First-principles data

compound	space group	system	method	remark	result	observed
C36H30S6	P-1	-	r²SCAN+D3(BJ)	-	heat of formation -0.01 eV per atom	-
HfAuZn$_{4}$	F$\bar{4}$3m, No. 216	-	RPA@r²SCAN	-	heat of formation -0.02 eV per atom	-
Ti$_{3}$ZrO	Pm$\bar{3}$m, No. 221	-	DFT (PBEsol)	-	lowest zone-center optical phonon frequency (negative if imaginary) 194.6 cm^-1	-
IrMn	P4/mmm, No. 123	+3.6% shear strain between [110] and [001]	MACE-MPA-0 (machine-learned potential)	-	strain-induced change in total energy 8.957 meV per atom; shearing stress 5.821 GPa	-
wurtzite-kesterite CZSiS	-	-1% uniaxial strain along [100]	DFT (r2SCAN)	-	atomic volume 17.8 Å³ per atom	unstrained Cu2ZnSiS4 (Pmn21): volume 18.26 Å³/atom (296 K, diffraction)
Au$_{2}$ZnSiS$_{4}$	I$\bar{4}$, No. 82	-	DFT (PBEsol)	-	ρ$_{calc}$ 6.418 g cm⁻³; nearest-neighbor distance averaged over all atoms 2.254 Å; lattice constant a 5.522 Å; length of lattice vector c 10.45 Å; average of the 4 shortest interatomic distances from the Au site 2.472 Å	-
La$_{2}$Rh$_{4}$FeSb$_{3}$	P$\bar{4}$m2, No. 115	-	PET-OMat-S (machine-learned potential)	-	atomic volume 21.0 Å³ per atom	-
Y$_{3}$AsO$_{6}$	R$\bar{3}$, No. 148	-	DFT (r2SCAN)	-	atomic volume 14.3 Å³ per atom	-
Ti$_{3}$Al (trititanium aluminide)	P6$_{3}$/mmc, No. 194	-1.2% biaxial strain in the (10-10) plane	SevenNet-0 (machine-learned potential)	-	strain-induced change in total energy 1.290 meV per atom; mean biaxial stress (tension positive) -1.050 GPa	-
MgCd$_{2}$Zn$_{3}$S$_{6}$	P3m1, No. 156	-	hybrid DFT (HSE06)	-	calculated VBM–CBM gap 2.57 eV	-
BaAg$_{2}$InSe$_{4}$	I$\bar{4}$2m, No. 121	-	DFT (r2SCAN)	-	calculated VBM–CBM gap 0.00 eV	-
C$_{6}$H$_{12}$N$_{2}$Te$_{4}$	P$\bar{1}$, No. 2	-	rVV10	-	arithmetic mean of the Voigt and Reuss shear moduli 7.83 GPa; E$_{VRH}$ 20.80 GPa; optical transition energy (median) 2.751 eV; ν$_{H}$ 0.328; hole conductivity effective mass (directional harmonic mean) 0.893 m0	-
MnRhPt$_{6}$	I4/mmm, No. 139	-	v2-sregTM	-	D(E) averaged from about 0.4 eV below to about 0.4 eV above E$_{F}$ 1.116 states/eV per atom; largest atomic spin magnetic moment 3.906 μB	-
MgHgGe2P4	I-4	-2.4% uniaxial strain along [001]	SevenNet-0+D3(BJ) (machine-learned potential)	-	strain-induced change in total energy 1.239 meV per atom; uniaxial tensile stress (negative in compression) -0.738 GPa	-
alpha-mercury(II) sulfide	-	at 0.5 GPa	r²SCAN+D3(BJ)	-	CBM effective mass 0.57 m0	HgS (β, F-43m) at ambient pressure: electron mass 0.028 m_e
Ga$_{5}$AlP$_{4}$Sb$_{2}$	P3m1, No. 156	-	PET-OMAD-S (machine-learned potential)	-	lowest zone-center optical phonon frequency (negative if imaginary) 29.90 cm^-1	-
Sc5Cu4Al	P4/mmm	-	DFT (r2SCAN)	-	compression modulus 92 GPa	-
TaCo$_{4}$Al$_{5}$	P4/mmm, No. 123	+1% biaxial strain in the (001) plane, other dimensions held	HISS	-	calculated VBM–CBM gap 0.00 eV	-
Rh8Cu	I4/mmm	-	DFT (r2SCAN)	-	heat of formation 0.06 eV per atom	-
Mn$_{4}$P$_{3}$	C2/m, No. 12	-	r²SCAN+rVV10	-	D(E) averaged from about 0.4 eV below to about 0.4 eV above E$_{F}$ 0.523 states/eV per atom; electron spin polarization in an energy window around E$_{F}$ -18.16 %; largest atomic spin magnetic moment 3.326 μB	-
Cu5In2Sn2	P-3m1	at 0.5 GPa	DFT (PBEsol)	-	ρ$_{calc}$ 7.863 g cm⁻³; nearest-neighbor distance averaged over all atoms 2.486 Å; average of the 6 shortest interatomic distances from the Cu site 2.584 Å	-
Fe3Pd4	R3	-	MACE-MPA-0 (machine-learned potential)	-	lowest zone-center optical phonon frequency (negative if imaginary) 98.08 cm^-1	-
ScZrCoSi$_{2}$	C2/m, No. 12	-	hybrid DFT (HSE06)	doubtful: it includes the strain energy of another functional's geometry	heat of formation -0.84 eV per atom	-
Pd$_{2}$Co$_{3}$Pt$_{2}$Ni	I$\bar{4}$m2, No. 119	-	BEEF-vdW	-	calculated VBM–CBM gap 0.00 eV	-
Mg$_{3}$Sc$_{4}$Al	P4/mmm, No. 123	-	DFT (r2SCAN)	-	compression modulus 58 GPa	-
BaO6	C2/c	-	SOGGA	-	atomic volume 14.6 Å³ per atom	-
InAl2Ga2Sb5	P1	-	DFT (PBEsol)	-	heat of formation -0.10 eV per atom	-
Hf$_{2}$Nb$_{2}$WC$_{5}$	R3m, No. 160	R3m order with 10% unlike pairs	PET-OMAD-S (machine-learned potential)	-	energy relative to the R3m ordering with 20% unlike pairs 13.45 meV per atom	-
Au$_{3}$TeSe$_{3}$Br	R3m, No. 160	-	DFT (r2SCAN)	-	heat of formation 0.00 eV per atom	-
MoS2	P63mc	-	MGGAC	-	D(E) averaged from about 0.2 eV below to about 0.2 eV above E$_{F}$ 0.394 states/eV per atom	-
W$_{3}$Mo$_{3}$Pt$_{2}$	P$\bar{4}$m2, No. 115	-	LDA+SOC	-	D(E) averaged from about 0.2 eV below to about 0.2 eV above E$_{F}$ 0.839 states/eV per atom	-
CoTi3Cu4	P4mm	-	MACE-MPA-0 (machine-learned potential)	-	second-order elastic constant C$_{44}$ 70.65 GPa; ν$_{H}$ 0.374	-